First-principles data

NbZr2CN2 (space group I4mm, no. 107)
functional: r2SCAN+SOC
atomic volume: 11.9 Å3/atom

PdPtH6 (space group R-3, no. 148)
functional: HSE06
atomic volume: 8.7 Å3/atom

Ta4Se3S5 (space group Cm)
functional: rVV10
formation energy from the elements: -0.98 eV per atom

ordered MgZn0.5Cd0.5HfO4 (space group Imm2, no. 44)
functional: GGA-PBEsol
G_H: 58.82 GPa
VRH Young's modulus: 155.1 GPa
ν (Hill average): 0.319
longitudinal wave speed c_L in a polycrystal: 5.648 km/s
transverse sound velocity v_t of the polycrystalline aggregate: 2.913 km/s

IrGe2 (space group Pnnm, no. 58)
functional: HSE12s
Debye temperature from elastic constants: 355.3 K

NaLaSn2O6 (space group R3)
functional: RPA@r2SCAN
remark: doubtful: it includes the strain energy of another functional's geometry
formation energy from the elements: -2.37 eV per atom

Pb3SnTe4 (space group R-3m)
functional: MACE-MPA-0 (machine-learned potential)
remark: without LO-TO splitting
highest phonon wavenumber at q = 0 (without LO–TO splitting): 144 cm^-1
experimental value: Sn0.25Pb0.75Te (alloy, Fm-3m): highest zone-centre phonon 35.7 cm⁻¹ (film, 300 K, infrared reflectivity)

Cu2HgPbS4 (space group I-42m, no. 121), (001) plane strained biaxially by +1%
functional: HSE06
min. optical phonon freq. at Γ (imag. as negative): 46.93 cm^-1

WNi3Mg2 (space group P4/mmm)
functional: HSE06
DOS near E_F (about ±0.2 eV): 0.469 states/eV per atom
G_H: 70.53 GPa
VRH Young's modulus: 180.2 GPa
single-crystal elastic constant C11: 260.8 GPa
single-crystal elastic constant C12: 64.22 GPa
single-crystal elastic constant C13: 99.47 GPa

HfNb2RuN4 (space group P3m1, no. 156)
functional: HSE06
atomic volume: 10.8 Å3/atom

ordered KCd0.5Zn0.5P (space group P-6m2, no. 187)
functional: MS2
atomic volume: 26.1 Å3/atom

NbFeCoSi (space group F-43m, no. 216)
functional: MACE-MPA-0 (machine-learned potential)
min. optical phonon freq. at Γ (imag. as negative): 195.6 cm^-1

Zr2PdPtCu2In2 (space group P-4m2, no. 115)
functional: r²SCAN
room-temperature resistivity: 46.1 micro-ohm cm

CaS2 (space group C2/c)
functional: GGA-PBEsol
remark: doubtful
ε(0): 12.4

CuAlBr4 (space group I-4)
functional: GGA-PBEsol
atomic volume: 28.6 Å3/atom
experimental value: CuAlBr4 (P-42c): volume 29.04 Å³/atom (293 K, diffraction)

Sr6Ca2N4Se (space group R3m)
functional: r2SCANh
computed electronic band gap: 0.86 eV